Ca$_3$GeN in Pm-3m, No. 221 by SevenNet-l3i5 (machine-learned potential) → volume 22 Å³ per atom [measured: volume = 21.53 Å³/atom (diffraction)]
RuOs3Si4 in Im-3m by GGA-PBEsol → volume 13 Å³ per atom
NbMo in Pm-3m, No. 221 by r²SCAN → volume 17 Å³ per atom
hexagonal InGaO$_3$ in P6$_3$/mmc, No. 194, under 3 GPa by PET-MAD-S 1.6+D3(BJ) (machine-learned potential) → volume 11 Å³ per atom [measured: InGaO3 (P63/mmc) at ambient pressure: volume = 11.42 Å³/atom (diffraction)]